DFT results

crystal & space group & case & measured & functional & result \\
\hline
LiSr2FeN2 & P42/mnm & - & - & r2SCAN & maximum magnetic moment on an individual atom 2.44 Bohr magnetons; magnetization 0.00 T; FM stabilisation energy against the most favourable competing order -3 meV per magnetic atom \\
Cu6SI4 & P3m1 & - & - & r2SCAN+D3 & density 6.03 g/cm3; E_hull (compound itself excluded from the hull) 62 meV/atom; DOS at the Fermi level 0.10 per eV per atom \\
NdSeS & Immm & - & - & r2SCAN+rVV10 & V/N 26.0 Å^3/atom \\
Li5Fe4O9 & P1 & - & - & r2SCAN+U & heat of formation -1.84 eV per atom \\
rubidium molybdenum chloride (RbMoCl6) & Cm & - & - & r2SCAN+U & calculated band gap E_g 1.05 eV \\
TiMoC2 & P63/mmc & - & - & r2SCAN & heat of formation -0.63 eV per atom \\
EuB2O3F2 & Pmn21 & - & - & r2SCAN+U, with Eu²⁺ and U = 5 eV & lowest-lying empty 4f level position calculated with r2SCAN + Hubbard U 13.4 eV; uppermost filled 4f level position calculated with r2SCAN + Hubbard U 2.4 eV \\
InHf2NbO8 & P1 & - & - & r2SCANh & total magnetic moment per atom 0.00 μ_B/atom \\
rubidium lithium gallium bromide (Rb2LiGaBr6) & Fm-3m & - & - & HSE06 & calculated smallest direct gap 2.42 eV \\
Zr2IBr3 & Cm & - & - & r2SCAN+rVV10 & calculated band gap E_g 0.53 eV \\
Ca2AsBr & R-3m & - & - & PBE & total magnetic moment per atom 0.00 μ_B/atom \\
ruthenium hafnium silicide (Ru2HfSi) & I4/mmm & ISPIN = 1 & - & PBE & compression modulus 226 GPa \\
sodium beryllium fluoride (Na2BeF4) & Fddd & - & - & HSE06 & calculated smallest direct gap 9.14 eV \\
intermetallic Cs2Rb2Sn9 & Imm2 & - & - & PBE & total magnetic moment per atom 0.00 μ_B/atom \\
Ca2MgTeO6 & P21/c & - & - & PBE & density 4.51 g/cm3; E_hull (compound itself excluded from the hull) 2 meV/atom; atomisation energy per atom 4.94 eV per atom \\
KNaZrF6 & P4/nmm & - & - & r2SCAN & density 2.86 g/cm3; atomisation energy per atom 5.08 eV per atom \\
OsNaB2O6 & P21 & - & - & r2SCAN & total magnetic moment per atom 0.00 μ_B/atom \\
BiXeBr3 & I4132 & element: Xe & - & PBEsol, harmonic & PBEsol frequency of the lowest zone-center optical mode (imaginary given as negative) 10 1/cm; highest zone-centre vibrational frequency in PBEsol neglecting LO–TO splitting 156 1/cm; minimum phonon wavenumber over wave vectors that double the unit cell (DFT-PBEsol, negative when imaginary) 9 1/cm; largest imaginary phonon frequency from PBEsol (shown as negative, 0 if none) 0 1/cm; maximum phonon frequency (PBEsol) 171 1/cm; average phonon frequency (PBEsol) 73 1/cm \\
BiPO4 & I41/a & - & BiPO4 (P21/m): volume = 13.44 Å³/atom (diffraction) & r2SCAN & V/N 11.8 Å^3/atom \\
CoFeVO5 & C2/m & - & - & a test of r2SCAN+U's magnetic order (no splitting calculated) & HSE06 mean altermagnetic band splitting 0.000 eV \\
lithium beryllium nitride (LiBeN) & Pnma & - & - & HSE06 & calculated smallest direct gap 4.09 eV \\
potassium iron chromium selenide (KFeCr2Se4) & R-3m & - & - & r2SCAN & density 5.20 g/cm3; E_hull (compound itself excluded from the hull) 110 meV/atom; atomisation energy per atom 3.62 eV per atom; DOS at the Fermi level 0.27 per eV per atom \\
Fe4BP & P4/mcc & - & - & r2SCAN & maximum magnetic moment on an individual atom 2.49 Bohr magnetons; magnetization 1.80 T; spin polarization ratio at the Fermi energy (absolute value) 35 %; FM stabilisation energy against the most favourable competing order 72 meV per magnetic atom \\
barium gold tin selenide (BaAu2SnSe4) & I222 & - & - & r2SCAN+rVV10 & density 6.96 g/cm3; E_hull (compound itself excluded from the hull) 22 meV/atom; atomisation energy per atom 3.82 eV per atom \\
NaLiHg2Cl6 & Pmc21 & - & - & HSE06 & calculated band gap E_g 3.89 eV \\
Tl2SeO3 & P-3m1 & - & - & r2SCAN+rVV10 & total magnetic moment per atom 0.00 μ_B/atom \\
thallium gadolinium bromide (TlGdBr6) & F222 & - & - & r2SCAN+rVV10 & V/N 45.7 Å^3/atom \\
SrCo2H6 & P-31m & - & - & a learned potential, harmonic, on a structure that the potential relaxed and DFT didn't & lowest Γ-point optical phonon frequency from a machine-learned potential (negative if imaginary) 133 1/cm; highest zone-centre mode wavenumber from an ML force field neglecting LO/TO splitting 1418 1/cm; lowest phonon frequency at cell-doubling wavevectors from a machine-learning potential (negative if imaginary) 87 1/cm; most negative phonon frequency (MLIP, 0 if no imaginary modes) 0 1/cm; upper limit of the phonon spectrum predicted by an ML potential 1431 1/cm; average vibrational frequency calculated with a machine-learned force field 792 1/cm \\
intermetallic Mn2CuBi2 & P-6m2 & - & - & r2SCAN & V/N 21.3 Å^3/atom \\
intermetallic NaAg4 & P21/m & - & - & r2SCAN & heat of formation 0.04 eV per atom \\
sodium chromium telluride (NaCrTe2) & P-3m1 & - & - & HSE06 & calculated band gap E_g 0.83 eV \\
lithium molybdenum chloride (LiMoCl4) & P2/c & - & - & r2SCAN+rVV10 & density 3.23 g/cm3; E_hull (compound itself excluded from the hull) 40 meV/atom; atomisation energy per atom 3.66 eV per atom \\